Simulation summary

formula  symmetry  system  theory  remark  result  lab value
NaTi3Se6  #164  -  DFT-LDA  -  DOS within ~0.2 eV of E_F 0.452 states/eV per atom  -
Ta2O5  Pmmn  at 3 GPa  GGA-PBE  -  dilatation ΔV/V -1.497 %  -
MnCoNi6  #123  biaxially strained by +1.6% in the (001) plane  GGA-PBEsol  -  relative change in the (001) interplanar spacing -1.788 %  -
Ba3HfTi2O9  Pmm2  +1.6% biaxial strain in the (001) plane, other dimensions held  r²SCAN  doubtful  directional harmonic mean hole mass ⟨1/m_h*⟩⁻¹ 1.316 m_e; E_strained − E_unstrained 7.964 meV atom⁻¹  -
ordered Zr0.5Ti0.5O2  #8  biaxially strained by -2.4% in the (010) plane  GGA-PBEsol  -  longest center-to-vertex distance in the Ti coordination polyhedron 2.092 Å; relative change in the (010) interplanar spacing 1.886 %  -
FePtNi2  #25  biaxially strained by -3% in the (001) plane  SevenNet-0 (machine-learned potential)  -  E_strained − E_unstrained 12.83 meV atom⁻¹; ⟨σ_∥⟩ (tension positive) -5.654 GPa  -
SnGe2Si3N8  #5  biaxially strained by -2% in the (001) plane  GGA-PBEsol  -  cell volume per atom 10.7 Å³ per atom  -
HgTiO3  #167  [1-100] axis strained uniaxially by +1%  GGA-PBEsol  -  lattice parameter a 5.411 Å; cell parameter along the c axis 13.58 Å; calculated density 8.635 g/cm³; mean nearest-neighbour distance 2.026 Å; shortest O–X distance (X in the first shell) 1.971 Å; longest center-to-vertex distance in the O coordination polyhedron 1.983 Å  unstrained HgTiO3 (R-3c): a = 5.378, c = 13.604 Å (X-ray diffraction)
AlIn2N3  #156  -  PBE+D3(BJ)  -  cell volume per atom 12.9 Å³ per atom  -
ordered Cd0.5Hg0.5Br2  -  sheet, uniaxially strained in-plane by +1.6%, normal to a shortest lattice vector  GGA-PBE  -  in-plane strain perpendicular to the loading direction -0.713 %  -
MoReSe4  #187  -  DFT-LDA  doubtful: it includes the strain energy of another functional's geometry  heat of formation -0.41 eV/atom  -
GeSi3  P3m1  -  HSE  -  calculated energy band gap 0.98 eV  -